Calculated properties

- MoCr3W2 in Amm2: HSEsol atomic volume 13.3 Å³ per atom
- Al2CaO4 in P21/m, under biaxial strain of -0.8% in the (001) plane: SevenNet-0 (machine-learned potential) atomic volume 10.6 Å³ per atom [experimental value: unstrained Al2CaO4 (P21/c): volume 12.76 Å³/atom (diffraction)]
- MgGeP2O8 in C2/m: HSE atomic volume 10.6 Å³ per atom
- NiPt2Fe in P4/mmm, -1.5% [001] uniaxial strain: EAM (force field) atomic volume 12.7 Å³ per atom
- HgSiSe in Pmn21: GGA-PBEsol atomic volume 22.0 Å³ per atom
- brownmillerite In2Sr2O5, -1.6% [100] uniaxial strain: PET-MAD-S 1.6 (machine-learned potential) atomic volume 15.5 Å³ per atom [experimental value: unstrained In2Sr2O5 (Ima2): volume 15.46 Å³/atom (diffraction)]
- Hf4RhAu in P4/mmm: r2SCAN+SOC atomic volume 19.4 Å³ per atom
- AlCuW in Imma: GGA-PBEsol atomic volume 13.2 Å³ per atom